We ran PBEsol0 on tetragonal ordered Mg0.5Zn0.5O (space group P-4m2, #115) ((001)-plane biaxial strain: -3%) and found that its calculated band-gap energy is 4.41 eV. As measured, Mg0.5Zn0.5O (alloy) has a band gap of 4.5 eV (film).
We ran SCAN on defect chalcopyrite CdGa2S4 and found that its calculated band-gap energy is 2.68 eV. When CdGa2S4 (I-4) is measured, the band gap is 3.44 eV (298 K, direct; nature of gap disputed, absorption).
When monoclinic Bi3LaO8 (space group Cm, #8) (ε_biax = +4.5% in the (100) plane, all other strains zero) is calculated with mBJ, the calculated band-gap energy is 1.28 eV.
We ran DFT (PBEsol) on CuAu-I-type MnPt (under uniaxial strain of +2% in the [001] direction) and found that its calculated band-gap energy is 0.00 eV. Experiment gives unstrained MnPt (P4/mmm) a band gap of 0 eV (metallic, no gap).
We ran PW91 on hexagonal Hf2V (space group P-6m2, #187) and found that its calculated band-gap energy is 0.00 eV.
When TiTa3Mo4 (space group Cmm2) (+0.5% biaxial strain in the (010) plane) is calculated with DFT-LDA, the calculated band-gap energy is 0.00 eV.
We ran HSE06 hybrid DFT on a 2D form of SbScTe3 and found that its calculated band-gap energy is 0.80 eV.
We ran DFT (PBEsol) on tetragonal ordered Hg0.75Zn0.25Te (space group P-4m2, #115) and found that its calculated band-gap energy is 0.00 eV.
We ran HSE03 on monoclinic CuGaO8W2 (space group P2, #3) ((001)-plane biaxial strain: +3%) and found that its calculated band-gap energy is 1.30 eV.
When tetragonal HfNbO4 (space group P-4m2, #115) is calculated with vdW-DF-cx, the calculated band-gap energy is 0.00 eV.
When monoclinic As4Li7Ta (space group C2/c, #15) is calculated with HSE06 hybrid DFT, the calculated band-gap energy is 2.14 eV.
We ran DFT (PBE) on monoclinic ordered Hf0.5Zr0.5O2 (space group P2/c, #13) and found that its calculated band-gap energy is 4.20 eV.
When monoclinic CGe2Si3 (space group Cm, #8) (ε_biax = +2% in the (010) plane, all other strains zero) is calculated with WC, the calculated band-gap energy is 0.00 eV.
We ran r2SCAN0 on HgPbSe2 (space group P3m1) and found that its calculated band-gap energy is 1.73 eV.
We ran r2SCAN meta-GGA on monoclinic HfN4Sn2 (space group Pm, #6) (at the lattice parameters of GeSn2N4) and found that its calculated band-gap energy is 1.27 eV.
When tetragonal HgMg2S5Sn2 (space group I4/mmm, #139) (at the lattice parameters of Mg2PbSn2S5) is calculated with SCAN, the calculated band-gap energy is 0.00 eV.
When cubic ordered In0.75Ga0.25P (space group P-43m, #215) (under uniaxial strain of -1% in the [111] direction) is calculated with PBE0@PBE, the calculated band-gap energy is 2.29 eV. Measurements on In0.75Ga0.25P (P63mc) find a band gap of 1.6 eV (nanostructure, 10 K, photoluminescence assigned to band-to-band emission).
We ran SCAN on tetragonal CoCuNiPt (space group P4mm, #99) and found that its calculated band-gap energy is 0.00 eV.
We ran revPBE+D3(BJ) on trigonal Al2GaP3 (space group P3m1, #156) (at the lattice parameters of GaAl2As3) and found that its calculated band-gap energy is 1.65 eV.
We ran GW (G0W0@PBE) on rhombohedral CaF6Sn (space group R-3, #148) and found that its calculated band-gap energy is 9.59 eV.
We ran HSE06@PBE on PbHfO3 (space group Pbam) (+0.5% uniaxial strain along [010]) and found that its calculated band-gap energy is 3.73 eV. In the lab, unstrained PbHfO3 (perovskite, Pbam) shows a band gap of 3.4 eV (optical measurement).
When monoclinic Si4TaTi (space group C2/m, #12) ((001)-plane biaxial strain: -0.5%) is calculated with DFT (PBE), the calculated band-gap energy is 0.00 eV.
When a 2D form of OPb (at the lattice parameters of SnO) is calculated with HSE06 hybrid DFT, the calculated band-gap energy is 3.82 eV.
When monoclinic InN4Sc2Y (space group P2/m, #10) is calculated with GW (G0W0@PBE), the calculated band-gap energy is 1.56 eV.
We ran DFT (PBEsol) on Nb5C6 (space group P63/mcm) (on the lattice of Nb5N6) and found that its calculated band-gap energy is 0.00 eV.
When cubic Cl3CsTl (space group Fm-3m, #225) (under uniaxial strain of +1% in the [110] direction) is calculated with DFT (PBEsol), the calculated band-gap energy is 0.68 eV. When unstrained Cl3CsTl (double perovskite) is measured, the band gap is 2.5 eV (indirect).
When tetragonal GeO2Pb (space group P4/nmm, #129) is calculated with rev-vdW-DF2, the calculated band-gap energy is 1.24 eV.
When wurtzite AlP is calculated with DFT (PBE), the calculated band-gap energy is 1.94 eV. In the lab, AlP (F-43m) shows a band gap of 2.45 eV (300 K, indirect).
When orthorhombic GeO6Si2 (space group C222, #21) ((001)-plane biaxial strain: -1%) is calculated with HSE06@PBE, the calculated band-gap energy is 6.57 eV.
We ran HSE06 hybrid DFT on rhombohedral MgO6Zn5 (space group R3, #146) and found that its calculated band-gap energy is 2.91 eV.
When monoclinic ordered Hf0.5Ti0.5Se1.5Te0.5 (space group P2_1/m, #11) is calculated with r2SCAN+rVV10, the calculated band-gap energy is 0.00 eV.
When 4H-SiC (space group P63mc) (-2% uniaxial strain along [11-20]) is calculated with HSE03, the calculated band-gap energy is 2.73 eV. In the lab, unstrained SiC (4H, P63mc) shows a band gap of 3.2 eV (indirect).